{"compound": "InAlN2", "space_group": "Cm", "system": "+2.4% uniaxial strain along [010]", "method": "DFT (r2SCAN)", "cell volume per atom [Å³ per atom]": 13.0}
{"compound": "wurtzite CuCl", "space_group": "P6_3mc", "system": "-1.6% uniaxial strain along [1-100]", "method": "RPBE", "cell volume per atom [Å³ per atom]": 21.4, "expt.": "unstrained CuCl (P63mc): volume = 21.25 Å³/atom (diffraction)"}
{"compound": "Ta2Nb2WC5", "space_group": "R-3m", "system": "+1% biaxial strain in the (0001) plane", "method": "DFT (r2SCAN)", "cell volume per atom [Å³ per atom]": 11.2}
{"compound": "hcp Au", "space_group": "P63/mmc", "method": "DFT-LDA", "cell volume per atom [Å³ per atom]": 16.7, "expt.": "volume = 17.77 Å³/atom (diffraction)"}
{"compound": "Ge3Si", "space_group": "R3m", "system": "+2.4% biaxial strain in the (11-20) plane", "method": "DFT (PBE)", "cell volume per atom [Å³ per atom]": 23.9}
{"compound": "SbFeO3", "space_group": "R3c", "system": "spins ferromagnetic", "method": "DFT-LDA", "cell volume per atom [Å³ per atom]": 10.9}
{"compound": "Sn2TiTaO6", "space_group": "Pmm2", "system": "+2% biaxial strain in the (001) plane", "method": "SevenNet-l3i5 (machine-learned potential)", "cell volume per atom [Å³ per atom]": 13.7}
{"compound": "galena (PbS)", "space_group": "Fm-3m", "system": "at 6 GPa", "method": "DFT (r2SCAN)", "cell volume per atom [Å³ per atom]": 24.5, "expt.": "PbS (Fm-3m) at ambient pressure: volume = 25.98 Å³/atom (200 K, diffraction)"}